Calculated properties

Crystal, Symmetry, Method, Remark, Mean atomic volume [Å³/atom], expt.
hcp Er, -, r²SCAN, doubtful, 33, "volume 30.50 Å³/atom (43 K, diffraction)"
CrRu₂, C2/m, r2SCAN+rVV10, -, 13, -